Calculations on ordered Sr0.25Ca0.75Au (P3m1) with LDA yield a computed electronic band gap of 0.00 eV.

Calculations on MnPd4Ni (P-1) with MACE-MPA-0 (machine-learned potential) yield an elastic Debye temperature θD of 302.4 K.

Calculations on Au5In2Sn2 (P-3m1) with GGA-PBEsol yield a unit-cell edge length a of 4.304 Å, a density of 12.54 g/cm^3, an average nearest-neighbour interatomic distance of 2.807 Å, a distance from gold to the closest atom in its first coordination shell of 2.749 Å and a d_max from Au to its first coordination shell of 2.865 Å.

With r²SCAN, we obtain for InAlO3 (R3c) a formation energy per atom of -2.56 eV per atom.

Calculations on Al8C2S7O (Cm) (biaxially strained by -0.75% in the (010) plane) with DD-RSH-CAM yield a computed electronic band gap of 3.55 eV.

Calculations on oxammite (C2H10N2O5) (biaxially strained by +0.8% in the (100) plane) with rVV10 yield an electron band mass of 1.77 m0.

With BLYP, we obtain for In4B2Sb3As3 (P-4m2) a computed electronic band gap of 0.00 eV.

With HSE, we obtain for Ag5Au2 (I4/mmm) a volume per atom of 17.6 A^3/atom.

With PET-OMAD-S (machine-learned potential), we obtain for In4Sn4SbAs3 (P-43m) a formation energy per atom of 0.22 eV per atom.

With HISS, we obtain for La3Mn2N3P2 (I4/mmm) a computed electronic band gap of 0.00 eV.

With r²SCAN, we obtain for HgCd2S2Se (R3m) a computed electronic band gap of 0.43 eV.

Calculations on AlB2-type CrB2 (P6/mmm) (biaxially strained by -1% in the (0001) plane) with GGA-PBEsol yield an average DOS within approximately ±0.2 eV of the Fermi level of 0.760 states/eV per atom, an average vF of 2.839 10⁵ m/s, a spin polarisation of the electronic states near the Fermi level of 51.16 %, a largest atomic spin magnetic moment of 0.707 Bohr magnetons, a strain energy of 1.736 meV per atom and a mean in-plane stress (negative in compression) of -5.190 GPa. When CrB2 (P6/mmm) is measured, the ordered moment is 0.5 μB (for Cr, in a cycloidal order, by neutron scattering, on a very thin sample).